Computed values

InGaAsI in P-6m2 / rev-vdW-DF2 / V/N: 34.9 Å³ per atom
HfSSe in P2/m, +2.25% biaxial strain in the (100) plane / PET-OMat-S+D3(BJ) (machine-learned potential) / V/N: 23.8 Å³ per atom
In2PAs in Cm / DFT (PBE) / V/N: 28.0 Å³ per atom
orthorhombic zirconia in Pnma / DFT (PBEsol) / V/N: 21.0 Å³ per atom [measured: ZrO2 (P21/c): volume = 11.88 Å³/atom (diffraction)]